DFT results

Crystal, Space group, System, experimental value, Functional, Remark, Result
cobalt nickel oxide CoNiO₂, "R-3m, no. 166", -3.6% biaxial strain in the (0001) plane, -, DFT-PBEsol, -, "density of states within about 0.2 eV of the Fermi level 0.453 states/eV per atom; mean Fermi velocity 1.893 10⁵ m/s; spin polarisation near the Fermi level -93.06 %; largest spin moment on one atom 2.234 μB; energy relative to the unstrained cell 14.04 meV/atom; mean in-plane stress, positive in tension -7.688 GPa"
In₂NSb, "P-4m2, no. 115", -, -, RPBE, doubtful: it includes the strain energy of another functional's geometry, energy of formation 0.34 eV per atom
GeSi₃C, "Cm, no. 8", +2% biaxial strain in the (001) plane, -, DFT-PBEsol, -, volume 16.6 Å³ per atom
B27-TiB, -, +2.25% shear strain between [001] and [010], "unstrained TiB (Pnma): band gap = 0 eV (a metal, no gap)", WC, -, theoretical band gap 0.00 eV
silver copper sulfide AgCuS, "P4/nmm, no. 129", at 12 GPa, "AgCuS (Pmc21) at ambient pressure: volume = 17.63 Å³/atom (120 K, diffraction)", SevenNet-0 (machine-learned potential), -, volume 14.6 Å³ per atom
CoPd, Pm-3m, -, "CoPd (alloy, Fm-3m): ordered moment = 2 μB (for Co, neutron diffuse scattering)", rSCAN, -, density of states within about 0.2 eV of the Fermi level 0.819 states/eV per atom; mean Fermi velocity 4.254 10⁵ m/s; spin polarisation near the Fermi level -79.34 %; largest spin moment on one atom 2.110 μB
ordered Ge₀.₅Si₂.₅N₄, "Pm, no. 6", -, -, DFT-PBE, -, transverse speed of sound in a polycrystal 5.619 km/s; elastic Debye temperature 839.7 K
Li4AsH, I41/a, -, -, r²SCAN+D4, without LO-TO splitting, top optical phonon 927 cm⁻¹
geikielite (MgTiO₃), "R-3, no. 148", -, volume = 10.25 Å³/atom (diffraction), PET-OMat-S+D3(BJ) (machine-learned potential), -, volume 10.3 Å³ per atom
Sr2TiPbO6, P4/mmm, -, -, DFT-PBEsol, -, shear modulus (Hill average) 83.09 GPa; Young's modulus (Hill average) 207.1 GPa; elastic constant C11 270.4 GPa; elastic constant C12 69.79 GPa; elastic constant C13 67.78 GPa
ordered In₀.₅Al₀.₅Te, "R-3m, no. 166", -, -, SevenNet-l3i5 (machine-learned potential), -, elastic constant C44 16.31 GPa; Poisson's ratio (Hill average) 0.313; longitudinal speed of sound in a polycrystal 2.994 km/s; transverse speed of sound in a polycrystal 1.561 km/s; elastic Debye temperature 168.6 K
CdI2-type HfS₂, -, -, -, rev-vdW-DF2, -, volume 21.9 Å³ per atom
hafnium tin oxide HfSnO₄, "Cmmm, no. 65", +0.8% biaxial strain in the (100) plane, -, PET-OMat-S (machine-learned potential), -, volume 12.8 Å³ per atom
Mg2ZnO3, P-3m1, -2.4% biaxial strain in the (0001) plane, -, r²SCAN+D4, -, "energy relative to the unstrained cell 14.19 meV/atom; mean in-plane stress, positive in tension -10.50 GPa"
inverse trirutile Mn₂TeO₆, "P4₂/mnm, no. 136", -3% uniaxial strain along [110], -, MACE-MPA-0 (machine-learned potential), -, volume 11.4 Å³ per atom
nickel tin chloride NiSnCl₆, "R3, no. 146", -, -, DFT (LDA), doubtful, mean electron mass 3.50 electron masses